Computed values

RuPtNi2Al8 (No. 5) by SCAN => density of states within about 0.4 eV of the Fermi energy 0.411 states/eV per atom
NaAgIn2S4 (No. 12) by PET-MAD-S 1.6+D3(BJ) (machine-learned potential) (remark: without LO-TO splitting) => highest optical phonon frequency at Γ 297 cm-1
HfPtS4 (No. 10) by r2SCAN+rVV10 => theoretical band gap E_g 0.97 eV
Mo2Nb2CN3 (No. 139), at 10 GPa by LDA => theoretical band gap E_g 0.00 eV
SnSrTi2O6 (No. 123) by r2SCAN => harmonic mean of the directional hole effective masses 0.461 m0
PtAuGe2 (No. 58) by PBE (remark: doubtful: it includes the strain energy of another functional's geometry) => enthalpy of formation -0.10 eV per atom
calcite-type GaBO3 (R-3c) by CHGNet 0.3.0 (machine-learned potential) (remark: without LO-TO splitting) => highest optical phonon frequency at Γ 1086 cm-1
K2PdC2 (No. 164) by PET-OMAD-S (machine-learned potential) => volume 23.4 A^3/atom
lanarkite (Pb2SO5), -1% uniaxial strain parallel to [010] by MACE-MPA-0 (machine-learned potential) => elastic strain energy 0.276 meV atom⁻¹, uniaxial tensile stress (negative in compression) -0.530 GPa
ordered W0.5Mo0.5 (No. 74), -1.2% uniaxial strain parallel to [010] by PBEsol => a-axis length 3.153 Å, b 4.394 Å, cell length c 8.927 Å, D_calc 15.03 g cm⁻³, average nearest-neighbor distance 2.704 Å, shortest W nearest-neighbour distance 2.704 Å
PtVGeSi (No. 6), biaxially strained by -1.5% in the (001) plane by PBEsol => largest Pt–ligand distance in the first coordination shell 3.212 Å, (001) out-of-plane strain 1.514 %
Cd4S2SeTe (No. 25) by rev-vdW-DF2 => a-axis length 3.876 Å, b 3.946 Å, cell length c 12.93 Å, D_calc 6.047 g cm⁻³, average nearest-neighbor distance 2.710 Å, shortest Se nearest-neighbour distance 2.778 Å
TiSiO4 (titanium orthosilicate) (No. 3), biaxially strained by +2.4% in the (001) plane by PBE => a-axis length 6.069 Å, b 5.540 Å, cell length c 9.213 Å, D_calc 2.251 g cm⁻³, average nearest-neighbor distance 1.687 Å, shortest Ti nearest-neighbour distance 1.815 Å
CoNi3Ge2Si2 (No. 6) by PW91 => density of states within about 0.2 eV of the Fermi energy 0.298 states/eV per atom
Cu3AsS4 (No. 31), biaxially strained by +1.5% in the (001) plane by vdW-DF2 => theoretical band gap E_g 0.00 eV [experiment: unstrained Cu3AsS4 (Pmn21): band gap = 1.24 eV]
RuZrMo4N6 (No. 156) by SevenNet-0 (machine-learned potential) => volume 10.5 A^3/atom
PtNi3Ge4 (No. 6), +2.25% (100) biaxial strain, out-of-plane dimension fixed by optB86b-vdW => density of states within about 0.2 eV of the Fermi energy 0.358 states/eV per atom
Fe (elemental iron) (No. 229), biaxially strained by -1.6% in the (001) plane by r2SCAN => theoretical band gap E_g 0.00 eV [experiment: unstrained Fe (Im-3m): band gap = 0 eV (a metal, no gap)]
ordered CuTe0.5Se0.5 (No. 187), biaxially strained by -3% in the (0001) plane by RPBE+D3 => volume 18.7 A^3/atom
BN (boron nitride) (No. 194) by r2SCAN+rVV10 => lowest Γ-point phonon frequency excluding acoustic modes (imaginary reported as negative) 33.47 cm-1
NbMnCo3Cu3 (P-4m2) by PBE (remark: doubtful: it includes the strain energy of another functional's geometry) => enthalpy of formation 0.06 eV per atom
SnMgO2, freestanding sheet, biaxial in-plane strain ε = +2% by LDA (remark: doubtful: it relaxed to a cell whose proportions differ from the given one's by over 8%) => EA 2.98 eV
In5GaTe2Se4 (No. 156), +0.5% uniaxial strain parallel to [11-20] by PBE+D3(BJ) => average transverse strain -0.139 %
Ga2Cd3SnO8 (No. 8), in the unit cell of Sc2Cd3SnO8 by PBEsol => theoretical band gap E_g 0.00 eV